DFT results

When Br replacing Cl (Br_Cl) (18-fold site) in Ba7F12Cl2 in P-6 (1-in-4 replacement) is calculated with N12-SX, the calculated widest band gap in the vicinity of the Fermi level is 7.361 eV and the calculated highest occupied to lowest unoccupied eigenvalue gap is 7.361 eV. We ran PET-OMAD-S (machine-learned potential) on Ta3Cu2Al3 in P3m1 and found that its formation enthalpy is 0.00 eV atom⁻¹. When the (010) facet of hafnium palladium silicide HfPdSi2 in Pmc21 (thickness t = 7.0 Å) is calculated with DFT-r2SCAN, the DOS within ~0.2 eV of EF is 0.655 states/eV per atom. When the (10-10) facet of intermetallic CrRh5 in P-62m (thickness t = 4.0 Å) is calculated with optB88-vdW (remark: doubtful: it includes the strain energy of another functional's geometry), the surface energy per unit area is 2.79 J/m2. When the (010) facet of In2AlN2P in Imm2 (thickness t = 10.0 Å) is calculated with DFT-HSE06, the DOS within ~0.2 eV of EF is 0.069 states/eV per atom. We ran r²SCAN+SOC on La2Os4Ga3CuC2 in I4mm (remark: doubtful: it includes the strain energy of another functional's geometry) and found that its formation enthalpy is -0.31 eV atom⁻¹. We ran OFR2 on a neutral B vacancy in V2WB6 in P6/mmm (27-atom cell) and found that its DOS within ~0.4 eV of EF is 0.389 states/eV per atom. We ran DFT (LDA) on Cu replacing Zn (Cu_Zn) in intermetallic HfZnAl2 in P4/mmm (1-in-8 replacement) and found that its DOS within ~0.4 eV of EF is 0.270 states/eV per atom. We ran rVV10 on a nanosheet of tin sesquiselenide (Sn2Se3) in R-3m (3L) and found that its calculated Eg is 0.00 eV. When the lanthanum scandium bismuth phosphide La2Sc2Bi2P in I4/mmm is calculated with DFT-HSE06 (remark: doubtful: it includes the strain energy of another functional's geometry), the formation enthalpy is -1.18 eV atom⁻¹. We ran DFT (LDA) on a neutral Br vacancy (V_Br) (3-fold site) in Rb2PoBr6 in I4/m (simulation box of 36 atoms) and found that its net spin magnetization integrated over the cell is 1 Bohr magnetons and its largest atomic spin magnetic moment is 0.618 Bohr magnetons. In experiments on TiCo2Al (Fm-3m), the ordered moment is 0.35 μB (for Co). When Heusler TiCo2Al is calculated with DFT-r2SCAN, the DOS within ~0.4 eV of EF is 0.351 states/eV per atom, the spin polarization P close to the Fermi level is 83.89 % and the largest atomic spin magnetic moment is 0.817 Bohr magnetons. We ran DFT (LDA) on Fe replacing Cr (Fe_Cr) (site 1 of 2) in chromium bismuth selenide Cr4BiSe8 in R-3m (1-in-8 replacement) (remark: doubtful: it includes the strain energy of another functional's geometry) and found that its substitution energy E_sub is 0.47 eV. When intermetallic Mn2Fe4Co in R3m is calculated with MEAM (force field), the G_Hill is 49.18 GPa, the Young's modulus (Voigt–Reuss–Hill average) is 134.5 GPa, the elastic stiffness coefficient c11 is 253.8 GPa, the elastic stiffness coefficient c12 is 131.8 GPa, the elastic stiffness coefficient c13 is 116.9 GPa and the elastic stiffness coefficient c33 is 283.4 GPa. Measurements on bulk LaBr3 (P63/m) find a band gap of 5.9 eV. We ran DFT-HSE06 on the (0001) facet of hexagonal lanthanum bromide (thickness t = 20.0 Å) and found that its calculated Eg is 4.64 eV. We ran DFT-PBEsol on ordered EuZn2Si1.5Ge0.5 in Amm2 and found that its avg. distance from Ge to its 5 NNs is 2.514 Å. When the (100) surface of Nb8In in I4/mmm (9.8 Å film) is calculated with DFT-HSE06 (remark: doubtful: it includes the strain energy of another functional's geometry), the surface energy per unit area is 2.64 J/m2. When the (110) facet of intermetallic Sc2RuZn2 in I4/mmm (thickness t = 9.1 Å) is calculated with HISS (remark: doubtful: it includes the strain energy of another functional's geometry), the surface energy per unit area is 1.56 J/m2. We ran DFT-HSE06 on the (10-10) facet of scandium zirconium nitride ScZr2N3 in P-3m1 (thickness t = 5.5 Å) and found that its E_vac − EF is 4.04 eV. When In replacing Ge (In_Ge) (site 1 of 3) in lanthanum nickel aluminum germanide La2Ni3AlGe4 in C222 (1-in-12 replacement) is calculated with DFT-r2SCAN, the substitution energy E_sub is 0.75 eV. When a neutral Rh-on-Ga antisite in RuRhGa2 in P4/mmm (32-atom cell) is calculated with DFT-r2SCAN, the average nearest-neighbor outward relaxation at the defect site is 0.027 Å and the maximum atomic displacement in the host lattice is 0.044 Å. When the strontium hafnium oxide Sr6HfO8 in Fm-3m is calculated with DFT-PBEsol (remark: doubtful), the hole effective mass (harmonic mean over directions) is 1.271 mₑ. We ran MS0 on a neutral Ag vacancy (V_Ag) in intermetallic CaLa2Ag6 in P6/mmm (simulation box of 27 atoms) and found that its DOS within ~0.4 eV of EF is 0.645 states/eV per atom. We ran DFT-r2SCAN on the (11-20) facet of ordered Ba0.5Ca0.5As in P-6m2 (thickness t = 14.2 Å) and found that its surface energy per unit area is 0.80 J/m2. We ran DFT (LDA) on Br replacing Te (Br_Te) (site 3 of 6) in ordered Cd0.25Zn0.75S0.25Te0.75 in Pm (1-in-12 replacement) and found that its substitution energy E_sub is 0.16 eV. When the (10-10) facet of intermetallic Ba2LaAg6 in P6/mmm (thickness t = 14.4 Å) is calculated with DFT-r2SCAN, the DOS within ~0.2 eV of EF is 0.631 states/eV per atom. We ran DFT-PBEsol on intermetallic TiTa2Mo in Immm (remark: without LO-TO splitting) and found that its highest Γ-point phonon frequency is 229 1/cm. We ran vdW-DF-C09 on the (100) facet of intermetallic BaMgCu in P4/nmm (thickness t = 10.8 Å) and found that its DOS within ~0.2 eV of EF is 0.753 states/eV per atom. We ran EAM (force field) on the (10-10) surface of FeCo5 in P-3m1 (6.8 Å film) (remark: doubtful: the cells may differ in a second way, such as a distortion that only some of them made, so their differences needn't come from the stated change) and found that its surface energy per unit area is 2.11 J/m2. We ran N12 on intermetallic Hf2Rh2In in P4/mbm (remark: doubtful) and found that its DOS within ~0.2 eV of EF is 0.630 states/eV per atom. We ran DFT-r2SCAN on intermetallic Y3Rh2Au3 in P-62m and found that its a is 7.200 Å, its length of lattice vector c is 3.682 Å, its D_calc is 10.68 g/cm³, its average distance from each atom to its closest neighbor is 2.848 Å and its shortest interatomic distance d_min is 2.839 Å. We ran DFT-PBEsol on a neutral H interstitial in LiH2SeI in Pmma (40-atom cell) and found that its net spin magnetization integrated over the cell is 1 Bohr magnetons and its largest atomic spin magnetic moment is 0.215 Bohr magnetons.